Computed values

Hf2Ti2NbN5 [R-3m], ε_biax = +1.2% in the (0001) plane / GAM / density of states within about 0.2 eV of the Fermi level 0.386 states/eV per atom
Sc3Te2S2 [C2/m] / DFT-r2SCAN / density of states within about 0.2 eV of the Fermi level 0.450 states/eV per atom
SrPd3Ge [Imma] / vdW-DF-cx / density of states within about 0.2 eV of the Fermi level 0.416 states/eV per atom
Al5Sb4As [R-3m] / DFT-PBEsol / density of states within about 0.2 eV of the Fermi level 0.439 states/eV per atom
Zr4VN5 [R-3m] / BEEF-vdW / density of states within about 0.2 eV of the Fermi level 0.490 states/eV per atom
RuMo4Ni [P3m1] / DFT-r2SCAN / density of states within about 0.2 eV of the Fermi level 0.869 states/eV per atom
GeSe [I4/mmm] / rev-vdW-DF2 / density of states within about 0.2 eV of the Fermi level 0.075 states/eV per atom
monteponite (CdO), ε_biax = +1.6% in the (001) plane / r²SCAN+D4 / density of states within about 0.2 eV of the Fermi level 0.057 states/eV per atom
NiRh3Co4 [P4mm], uniaxial strain ∥ [110]: -0.75% / DFT-r2SCAN / density of states within about 0.2 eV of the Fermi level 1.067 states/eV per atom / spin polarisation near the Fermi level -32.98 % / largest spin moment on one atom 1.998 μB
beta-MnB, ε_biax = +0.75% in the (010) plane / r²SCAN-L / density of states within about 0.2 eV of the Fermi level 0.352 states/eV per atom / spin polarisation near the Fermi level 21.36 % / largest spin moment on one atom 2.150 μB
LaYSbAs [R3m] / HISS / density of states within about 0.2 eV of the Fermi level 0.061 states/eV per atom
MnAl2Ge [Cmcm], ε_biax = -1.5% in the (010) plane / DFT-PBEsol / density of states within about 0.2 eV of the Fermi level 0.463 states/eV per atom / spin polarisation near the Fermi level -36.98 % / largest spin moment on one atom 0.649 μB / energy relative to the unstrained cell 4.744 meV/atom / mean in-plane stress, positive in tension -3.167 GPa
Hf3CoNi2Si3 [P3m1] / DFT (LDA) (remark: doubtful: the average over energy may be far from the value at the Fermi level itself, and can even change the other way) / density of states within about 0.2 eV of the Fermi level 0.584 states/eV per atom
Ti2ZrSe2Te4 [P3m1] / DFT (LDA) / density of states within about 0.2 eV of the Fermi level 0.718 states/eV per atom
ReCoGe [P-62m], in the MnCoGe lattice / MS-PBEl / density of states within about 0.2 eV of the Fermi level 0.785 states/eV per atom / spin polarisation near the Fermi level -3.93 % / largest spin moment on one atom 0.773 μB
TaNi5 [F-43m] / DFT-PBEsol / density of states within about 0.2 eV of the Fermi level 0.741 states/eV per atom
Ag3In [I4/mmm], uniaxial strain ∥ [001]: +1.6% / BLYP / density of states within about 0.2 eV of the Fermi level 0.311 states/eV per atom / mean Fermi velocity 11.66 10⁵ m/s / energy relative to the unstrained cell 0.354 meV/atom / uniaxial stress, positive in tension 0.269 GPa
LaPt [P63/mmc] / DFT-PBEsol / density of states within about 0.2 eV of the Fermi level 0.560 states/eV per atom / mean Fermi velocity 5.896 10⁵ m/s / shear modulus (Hill average) 24.65 GPa / Young's modulus (Hill average) 67.93 GPa / elastic constant C11 124.7 GPa / elastic constant C12 88.07 GPa
Mo4GaGeC2 [P-6m2] / DFT-PBEsol / density of states within about 0.2 eV of the Fermi level 0.532 states/eV per atom
FeTi2Si2 [Immm], +4.5% [001]/[010] shear strain / r²SCAN+rVV10 / density of states within about 0.2 eV of the Fermi level 0.687 states/eV per atom
Sr2RhAl [R3m] / DFT (LDA) / density of states within about 0.2 eV of the Fermi level 0.717 states/eV per atom / mean Fermi velocity 4.002 10⁵ m/s
ordered Ta0.5Nb0.5N [Cm] / DFT-r2SCAN / density of states within about 0.2 eV of the Fermi level 0.250 states/eV per atom
Sc2Au [I4/mmm] / DFT-PBEsol / density of states within about 0.2 eV of the Fermi level 1.858 states/eV per atom / mean Fermi velocity 2.100 10⁵ m/s / shear modulus (Hill average) 28.32 GPa / Young's modulus (Hill average) 75.83 GPa / elastic constant C11 111.5 GPa / elastic constant C12 66.68 GPa
Ti3Cu4 [I4/mmm], uniaxial strain ∥ [001]: -0.8% / DFT-r2SCAN / density of states within about 0.2 eV of the Fermi level 0.393 states/eV per atom / spin polarisation near the Fermi level -7.60 % / largest spin moment on one atom 0.393 μB / energy relative to the unstrained cell 0.565 meV/atom / uniaxial stress, positive in tension -1.228 GPa; vs experiment: unstrained Ti3Cu4 (I4/mmm): ordered moment 0.17 μB (single crystal, for Ti, 5 K, single-crystal neutron diffraction)
Zr3Fe2Cu [Cmmm], ε_biax = +2% in the (001) plane / BEEF-vdW / density of states within about 0.2 eV of the Fermi level 0.688 states/eV per atom
Fe3Sn2 [R-3m], ε_biax = -1.5% in the (0001) plane / DFT-PBEsol / density of states within about 0.2 eV of the Fermi level 0.590 states/eV per atom / spin polarisation near the Fermi level 7.66 % / largest spin moment on one atom 2.031 μB / energy relative to the unstrained cell 7.229 meV/atom / mean in-plane stress, positive in tension -4.969 GPa; vs experiment: unstrained Fe3Sn2 (R-3m): ordered moment 2.1 μB (single crystal, for Fe, 5 K, saturation magnetization per Fe)
Ba4In [I4/m] / r²SCAN+SOC / density of states within about 0.2 eV of the Fermi level 0.942 states/eV per atom
orthorhombic SrMoO3, uniaxial strain ∥ [001]: +0.75% / DFT-HSE06 (remark: doubtful) / density of states within about 0.2 eV of the Fermi level 0.345 states/eV per atom / energy relative to the unstrained cell 0.444 meV/atom / uniaxial stress, positive in tension 1.521 GPa
TaPd6Al [P4/mmm], +2% uniaxial strain along [001], other dimensions held / DFT-PBEsol / density of states within about 0.2 eV of the Fermi level 0.119 states/eV per atom / energy relative to the unstrained cell 5.327 meV/atom / uniaxial stress, positive in tension 5.795 GPa
α-Sr2VO4 [I4/mmm] / DFT-PBEsol / density of states within about 0.2 eV of the Fermi level 0.327 states/eV per atom / spin polarisation near the Fermi level 82.99 % / largest spin moment on one atom 0.754 μB
Sc5HfCu4 [P4/mmm] / vdW-DF-cx / density of states within about 0.2 eV of the Fermi level 0.832 states/eV per atom
Zr3AlN [Cmcm], uniaxial strain ∥ [010]: +3% / DFT-HSE06 / density of states within about 0.2 eV of the Fermi level 0.402 states/eV per atom